Computed values

formula  symmetry  observed  method  result
orthorhombic LuHS$_2$  No. 36  -  rev-vdW-DF2  E$_f$ -1.34 eV per atom
YAlH6  R-3m  -  hybrid DFT (HSE06)  calculated E$_{gap}$ 3.06 eV
RbK3Pt2Te4  Pmm2  -  r2SCAN+rVV10  crystal density 5.65 g/cm3; E$_{compound}$ − E$_{competing}$ phases 2 meV atom⁻¹; energy of cohesion 3.52 eV per atom
monoclinic Sr$_2$MnZrO$_6$  No. 12  -  DFT (r2SCAN)  crystal density 5.61 g/cm3; E$_{compound}$ − E$_{competing}$ phases -2 meV atom⁻¹; energy of cohesion 6.07 eV per atom
orthorhombic SiSe2  Ibam  SiSe2 (phase not stated): cohesive energy = 3.61 eV per atom (heats of formation)  diffusion Monte Carlo on cohesion (with LDA's fixed nodes)  atomisation energy per atom calculated with diffusion QMC 3.77 eV per atom
tetragonal Rb$_2$TeBr$_2$Cl$_4$  No. 87  -  HSEsol  calculated E$_{gap}$ 2.96 eV
Ni2Al  I4/mmm  -  DFT (r2SCAN)  E$_f$ -0.43 eV per atom
B1 lanthanum antimonide  -  cohesive energy = 913 kJ/mol (heats of formation)  r2SCAN+rVV10  crystal density 6.21 g/cm3; E$_{compound}$ − E$_{competing}$ phases -270 meV atom⁻¹; energy of cohesion 5.03 eV per atom; N(E$_F$) 0.07 per eV per atom
Mg2Hf5S8  P2/m  -  DFT (r2SCAN)  magnetic moment 0.00 Bohr magnetons per atom
monoclinic AuTaO$_4$  No. 15  -  DFT (r2SCAN)  B$_0$ 67 GPa
orthorhombic MnNb$_4$N$_5$  No. 25  -  DFT (r2SCAN)  V/N 10.6 Å3/atom
rhombohedral TlAcSe$_2$  No. 166  -  r2SCANh  calculated minimum direct band gap 2.73 eV; crystal density 7.07 g/cm3
tetragonal LiLaTiO$_4$  No. 129  volume = 12.28 Å³/atom (diffraction)  hybrid DFT (HSE06)  V/N 12.2 Å3/atom
trigonal Sr$_2$Ca  No. 164  -  r2SCAN+rVV10  crystal density 2.32 g/cm3; E$_{compound}$ − E$_{competing}$ phases 15 meV atom⁻¹; energy of cohesion 2.02 eV per atom; N(E$_F$) 0.88 per eV per atom
K2NaRhF6  Cc  -  DFT (r2SCAN)  E$_f$ -2.57 eV per atom
monoclinic MnCl$_2$·2H$_2$O  No. 12  -  r2SCAN+rVV10  maximum atomic magnetic moment μ$_{max}$ 4.16 Bohr magnetons; saturation magnetization 0.00 T; energy of the lowest non-ferromagnetic order relative to the ferromagnetic state -7 meV per magnetic atom
Cs2Sr3I8  R-3m  -  DFT (r2SCAN)  V/N 61.9 Å3/atom
ScWO4  P21  -  a test of r2SCAN+U's magnetic order (no splitting calculated)  HSE06-calculated average altermagnetic (AM) splitting of opposite-spin bands 0.000 eV
tetragonal Cs$_2$CdCoO$_4$  No. 82  -  DFT (r2SCAN)  crystal density 5.28 g/cm3; energy of cohesion 3.66 eV per atom
monoclinic TlLu(PO$_4$)$_2$  No. 12  -  hybrid DFT (HSE06)  E$_f$ -2.36 eV per atom
triclinic CuW$_3$TeI$_5$  No. 2  -  hybrid DFT (HSE06)  calculated E$_{gap}$ 2.20 eV
monoclinic Cs$_2$MoO$_2$S$_2$  No. 15  -  r2SCAN+rVV10  crystal density 3.95 g/cm3; E$_{compound}$ − E$_{competing}$ phases -8 meV atom⁻¹; energy of cohesion 4.54 eV per atom
monoclinic AgSn$_2$IrS$_6$  No. 12  -  hybrid DFT (HSE06)  calculated E$_{gap}$ 1.41 eV
tetragonal BaIn$_2$Po$_4$  No. 97  -  DFT (r2SCAN)  calculated E$_{gap}$ 0.63 eV